{"compound": "monoclinic LuSeO3F", "space_group": "P21/m, monoclinic", "method": "HSE", "calculated smallest direct gap [eV]": 5.645}
{"compound": "monoclinic PoHgSe2", "space_group": "C2/m, monoclinic", "system": "2D slab, 3 layers", "method": "r2SCAN+D3(BJ)", "calculated smallest direct gap [eV]": 0.929}
{"compound": "monoclinic AlNbO4(001) slab", "space_group": "P2/c, monoclinic", "system": "7.3 Å film", "method": "r²SCAN", "calculated smallest direct gap [eV]": 3.080}
{"compound": "orthorhombic K3F2Br(100) slab", "space_group": "Immm, orthorhombic", "system": "4.3 Å film", "method": "HSE", "calculated smallest direct gap [eV]": 5.160}
{"compound": "RuBiSb", "space_group": "P21/c", "method": "N12-SX", "remark": "doubtful", "calculated smallest direct gap [eV]": 0.669}
{"compound": "monoclinic NaAuSe2(010) slab", "space_group": "P21/c, monoclinic", "system": "16.7 Å film", "method": "HSE", "calculated smallest direct gap [eV]": 0.890}
{"compound": "In2Al2BAs5", "space_group": "R3m", "system": "(11-20) surface, 4.0 Å film", "method": "HISS", "calculated smallest direct gap [eV]": 2.371}
{"compound": "hexagonal LaAuSn(11-20) slab", "space_group": "P63mc, hexagonal", "system": "4.8 Å film", "method": "HSE", "calculated smallest direct gap [eV]": 0.311}
{"compound": "monoclinic Cd4ZnS3Se2(010) slab", "space_group": "Cm, monoclinic", "system": "8.2 Å film", "method": "r²SCAN", "calculated smallest direct gap [eV]": 2.075}
{"compound": "AgZn2AlSe4", "space_group": "I-42m", "system": "(100) surface, 5.8 Å film", "method": "HISS", "calculated smallest direct gap [eV]": 2.655}
{"compound": "Mg2Cd3S2Se3", "space_group": "Cm", "system": "(010) surface, 6.3 Å film", "method": "HISS", "calculated smallest direct gap [eV]": 3.404}
{"compound": "Ca3W2N6", "space_group": "I4/mmm", "system": "(101) surface, 11.4 Å film", "method": "HISS+SOC", "calculated smallest direct gap [eV]": 1.570}
{"compound": "monoclinic Hf3Pt2Se10", "space_group": "C2/m, monoclinic", "method": "HSE06+D3", "calculated smallest direct gap [eV]": 1.277}
{"compound": "rhombohedral GeI2", "space_group": "R-3m, rhombohedral", "system": "2D slab, 1 layer", "lab value": "bulk GeI2 (P-3m1): band gap = 2.59 eV (optical measurement)", "method": "HSE", "calculated smallest direct gap [eV]": 3.206, "orientationally averaged effective hole mass (harmonic average) [m_0]": 0.758}
{"compound": "ScAlN2", "space_group": "P3m1", "system": "(11-20) surface, 8.3 Å film", "method": "HSE12", "calculated smallest direct gap [eV]": 3.611}
{"compound": "tetragonal Ag2InBS4(100) slab", "space_group": "I-4, tetragonal", "system": "13.9 Å film", "method": "HSE", "calculated smallest direct gap [eV]": 2.370}
{"compound": "tetragonal MgAg2TiSe4(100) slab", "space_group": "I-4, tetragonal", "system": "8.9 Å film", "method": "HISS", "calculated smallest direct gap [eV]": 2.328}
{"compound": "orthorhombic Mg2Cd3Se2Te3(100) slab", "space_group": "Imm2, orthorhombic", "system": "8.9 Å film", "method": "HSE", "remark": "doubtful: the cells may differ in a second way, such as a distortion that only some of them made, so their differences needn't come from the stated change", "calculated smallest direct gap [eV]": 2.354}
{"compound": "monoclinic Tl2HSBr(100) slab", "space_group": "P21/m, monoclinic", "system": "12.0 Å film", "method": "HSE", "calculated smallest direct gap [eV]": 2.925}
{"compound": "monoclinic Ga2SeS", "space_group": "P2/m, monoclinic", "system": "2D slab, 1 layer", "method": "HSE06+D3(BJ)", "calculated smallest direct gap [eV]": 3.131}
{"compound": "triclinic MgTiO3(010) slab", "space_group": "P-1, triclinic", "system": "9.7 Å film", "lab value": "bulk MgTiO3 (geikielite, R-3): band gap = 3.7 eV", "method": "sX-LDA", "calculated smallest direct gap [eV]": 4.896}
{"compound": "Bi3SbGa2Te9", "space_group": "Cm", "method": "HSE03", "calculated smallest direct gap [eV]": 0.715, "orientationally averaged effective hole mass (harmonic average) [m_0]": 0.372}
{"compound": "orthorhombic TiSnS3Se(110) slab", "space_group": "Imm2, orthorhombic", "system": "15.1 Å film", "method": "optB88-vdW", "calculated smallest direct gap [eV]": 0.512}
{"compound": "monoclinic CaBiO3(010) slab", "space_group": "P21/c, monoclinic", "system": "6.0 Å film", "method": "r2SCAN+D3(BJ)", "calculated smallest direct gap [eV]": 1.496}